Simulation summary

Q: What does HSE06 give for ScCu$_4$In (F$\bar{4}$3m) (+1.6% uniaxial strain along [001])?
A: The density of states within about 0.2 eV of the Fermi energy is 0.072 states/eV per atom, the E$_{strained}$ − E$_{unstrained}$ is 1.440 meV per atom and the σ (uniaxial, tension positive) is 2.028 GPa.

Task: estimate the r²SCAN result for In$_7$As$_2$P$_5$ (R3m).
Answer: cell volume per atom 26.5 Å³ per atom

Q: What does PBEsol give for PbTe (P6$_3$/mmc) (+1.2% biaxial strain in the (11-20) plane)?
A: The frequency of the lowest Γ-point optical mode (negative values denote imaginary frequencies) is 19.78 cm⁻¹.

Q: What does PBEsol give for Nb$_6$VAl (Cmmm)?
A: The density of states within about 0.2 eV of the Fermi energy is 1.122 states/eV per atom, the modulus of rigidity (Hill average) is 48.14 GPa, the Young's modulus E in the Hill approximation is 132.3 GPa, the polycrystalline Poisson's ratio ν (Hill average) is 0.374, the longitudinal wave velocity of the polycrystalline aggregate is 5.503 km s⁻¹ and the transverse sound velocity v$_t$ of the polycrystalline aggregate is 2.471 km s⁻¹.

Task: estimate the PBEsol result for Hf$_2$CrIn (P4/mmm) (+2.4% uniaxial strain along [100]) (remark: doubtful: differences from other cells or methods may come from unequal k-meshes, smearings or other settings).
Answer: frequency of the lowest Γ-point optical mode (negative values denote imaginary frequencies) 84.01 cm⁻¹

Task: estimate the HSE06 result for Co$_4$Al$_3$Ge (Pmmm) (remark: doubtful).
Answer: formation energy per atom -0.39 eV/atom

Task: estimate the AM05 result for Ge$_3$Si$_3$C$_2$ (Cm) (remark: doubtful: it includes the strain energy of another functional's geometry).
Answer: formation energy per atom 0.28 eV/atom

Measurements on BaSi2 (P-3m1) at ambient pressure find a volume of 25.20 Å³/atom (diffraction).
Task: estimate the LDA result for trigonal BaSi$_2$ (at 0.5 GPa).
Answer: cell volume per atom 23.7 Å³ per atom

Task: estimate the r²SCAN result for Sn$_3$As$_2$Se$_5$S (P1).
Answer: modulus of rigidity (Hill average) 10.91 GPa, Young's modulus E in the Hill approximation 28.90 GPa, maximum phonon frequency at Γ (simulation cell) 337.6 cm⁻¹, mixing enthalpy with respect to P$\bar{3}$ Sn$_3$As$_2$S$_6$ and P$\bar{3}$ Sn$_3$As$_2$Se$_6$ 0.847 meV per atom, polycrystalline Poisson's ratio ν (Hill average) 0.325 and longitudinal wave velocity of the polycrystalline aggregate 2.895 km s⁻¹

Q: What does r²SCAN give for CsGaPH (P3m1)?
A: The static dielectric constant ε$_0$ is 10.2.

Task: estimate the PBEsol result for MgLaCu$_2$Ge$_2$ (P$\bar{3}$m1).
Answer: C33 135.3 GPa, C44 52.57 GPa, direction-averaged Drude plasma frequency 4.429 eV, intraband plasma frequency ω$_p$ (E ∥ ab) 4.345 eV, ω$_p$ ∥ c 4.594 eV and product of resistivity and electron mean free path, averaged over directions 15.55 10⁻¹⁶ Ω m²

Task: estimate the HSE03 result for Ba$_2$SrAl$_2$As$_4$ (C2/m) (on the lattice of Ba2CaAl2As4).
Answer: computed E$_g$ (direct) 0.652 eV